First-principles data

GGA-PBE gives Sn₃Ge₄Si₅ (P3m1) (biaxially strained by -1% in the (0001) plane) a volume of 25 Å³/atom.
r2SCAN+D3(BJ) gives ordered In₀.₈₇₅Ga₀.₁₂₅Te₀.₅Se₀.₅ (Pm) (-1% uniaxial deformation along [100]) a volume of 32 Å³/atom.
PET-OMat-S (machine-learned potential) predicts that Zr₂CrB₂ (P4/mbm) (remark: not the ground state) has a volume of 13 Å³/atom.
DFT-LDA predicts that GaAl₂As₂Sb (P3m1) has a volume of 24 Å³/atom.
GGA-PBE predicts that ordered Ta₀.₅Nb₀.₅N (P6̄m2) has a volume of 11 Å³/atom.
GGA-PBE gives NaHTeO₄ (P2₁/c) a volume of 15 Å³/atom.
GGA-PBE gives 2H-copper aluminum oxide a volume of 10 Å³/atom. Experimentally, it has a volume of 9.99 Å³/atom (diffraction).
GGA-PBE predicts that Ni2GeSi (Pmm2) (+0.8% uniaxial strain along [100]) has a volume of 13 Å³/atom.
MACE-MPA-0 (machine-learned potential) predicts that YScAlN3 (Imm2) has a volume of 12 Å³/atom.
PBE+D3(BJ) predicts that WAsBr (P6₃mc) has a volume of 20 Å³/atom.
GGA-PBEsol gives Sn2GePb (P3m1) (-1% uniaxial strain along [0001]) a volume of 33 Å³/atom.
r²SCAN predicts that ScInN2 (P4/mmm) (-1% uniaxial strain along [110]) has a volume of 12 Å³/atom.